Simulation summary

r²SCANh gives MnGa2S4 [I-4] a calculated bandgap of 3.50 eV. Measurements on it find a band gap of 3.75 eV (single crystal, along c, spectroscopic ellipsometry). r²SCAN+U+rVV10 predicts that sarcopside-type Ni3O8P2 [P2_1/c, monoclinic] has a shear modulus of 65 GPa and a tensile modulus of 164 GPa. DD-r²SCANH with spin-orbit coupling gives Cd3Se2Te [Cmc2_1, orthorhombic] an E_g^dir − E_g (DD-r2SCANH) of 0.00 eV. DFT-r2SCAN predicts that Ag2ZnSiSe4 [I-4] has an electronic dielectric permittivity ε_el (r2SCAN meta-GGA) of 7.05. DFT-r2SCAN predicts that IS4V [P-1, triclinic] has a magnetic moment per atom of 0.00 μB/atom. DFT (LDA) gives ordered ZnTe0.2Se0.8 [I-4, tetragonal] a magnetic moment per atom of 0.00 μB/atom. r²SCANh predicts that HgCd3Te4 [P-43m] has a calculated smallest direct band-gap energy E_g,dir of 1.17 eV, a ρ of 6.20 g/cm3 and an energy above the lowest-energy combination of other phases of 4 meV atom⁻¹. Experiment gives Cd0.75Hg0.25Te (alloy, F-43m) an optical gap of 1.15 eV (film, electrodeposited as x = 0.72, annealed at 300 C with Hg loss, optical absorption). DFT-r2SCAN predicts that CuHg2BS4 [Pmn21] has a volume of 19.3 Å^3/atom. r²SCAN+rVV10 predicts that Eu3Pt13B2 [P6/mmm] has a ρ of 16.42 g/cm3, an energy above the lowest-energy combination of other phases of 14 meV atom⁻¹, a cohesion energy of 6.22 eV/atom and a density of states at the Fermi level of 1.18 per eV per atom. r²SCAN+rVV10 predicts that a neutral V_Zn center in ordered ZnSe0.2S0.8 [I-4, tetragonal] (at the Zn-rich extreme) has an energy of formation of 4.34 eV. r²SCAN+U+rVV10 gives Ba2O9V3 [P2_1, monoclinic] a shear modulus of 32 GPa and a tensile modulus of 81 GPa. DFT-r2SCAN gives ordered CdTe0.5Se0.5 [I-42d, tetragonal] a magnetic moment per atom of 0.00 μB/atom. DFT-PBEsol predicts that the (10-12) surface of CaHf3N4 [P63/mmc] has a surface energy of 1.88 J m-2. DFT-r2SCAN gives As2MnRu [P2_1/m, monoclinic] a bulk modulus B of 105 GPa. DFT-r2SCAN gives CoV5 [Cmmm, orthorhombic] a ρ of 6.83 g/cm3, an energy above the lowest-energy combination of other phases of 22 meV atom⁻¹, a cohesion energy of 4.77 eV/atom and a density of states at the Fermi level of 0.90 per eV per atom. DFT-r2SCAN gives the (101) face of La3PtSn [Pnma, orthorhombic] a surface energy of 0.80 J m-2.